BaNiF$_{4}$ in Cmc2$_{1}$ / r2SCAN+U, with HSE06's ε∞ / total (electronic + ionic) dielectric constant 9.9
Cs$_{4}$Ge(P$_{2}$Se$_{6}$)$_{2}$ in Pca2$_{1}$ / rVV10 / formation energy per atom -0.55 eV per atom
B1 CdO / r2SCAN+D3 (remark: without LO-TO splitting) / top zone-centre optical mode 274 cm^-1; vs experiment: highest zone-centre phonon = 262 cm⁻¹ (rocksalt, infrared measurements)
K3SmAs2S8 in No. 15 / PBE+D3 / average volume per atom 26.8 Å³ per atom; vs experiment: volume = 27.49 Å³/atom (220 K, diffraction)
rock-salt PbSe in Fm$\bar{3}$m / r2SCAN / ε$_{inf}$ 17.1; vs experiment: electronic permittivity = 22.9 (298 K)
NaCl-type SmS, valence configuration includes 4f / r2SCAN / lattice constant a 5.842 Å; vs experiment: a = 5.97 Å
hcp Zn in P63/mmc / SCAN / average volume per atom 14.2 Å³ per atom; vs experiment: volume = 15.21 Å³/atom (diffraction)
InCl$_{3}$ in C2/m / rev-vdW-DF2 / average volume per atom 26.7 Å³ per atom
manganosite (MnO) / BEEF-vdW / average volume per atom 11.3 Å³ per atom; vs experiment: volume = 10.97 Å³/atom (diffraction)
Ga$_{4}$SnS$_{7}$ in Pc / PBE / average volume per atom 24.4 Å³ per atom; vs experiment: volume = 22.91 Å³/atom (293 K, diffraction)
stibnite-type Bi$_{2}$S$_{3}$ / HSEsol (remark: without LO-TO splitting) / top zone-centre optical mode 314 cm^-1
perovskite KNiF$_{3}$ / revPBE+D3 / lattice constant a 4.064 Å; vs experiment: a = 4.012 Å (perovskite, cubic or pseudocubic cell)
demicheleite-(I) (BiSI) / SCAN / lattice constant a 8.680 Å / unit cell dimension b 4.167 Å / c 10.655 Å; vs experiment: a = 8.516, b = 4.176, c = 10.264 Å (powder, 300 K, synchrotron XRD, on the paper's own axes)
C15 ZrCr$_{2}$ in Fd$\bar{3}$m / vdW-DF2 / lattice constant a 7.254 Å; vs experiment: a = 7.204 Å (C15)
CaSnO$_{3}$ in Pnma / optB86b-vdW / lattice constant a 5.714 Å / unit cell dimension b 7.920 Å / c 5.526 Å; vs experiment: a = 3.92 Å (perovskite, cubic or pseudocubic perovskite cell, on the paper's own axes)
zinc-blende InAs in F$\bar{4}$3m / PET-OMat, Reuss's bound at 300 K, on a structure that the potential relaxed and DFT didn't / bulk modulus B 47 GPa; vs experiment: bulk modulus = 58.1 GPa (zincblende)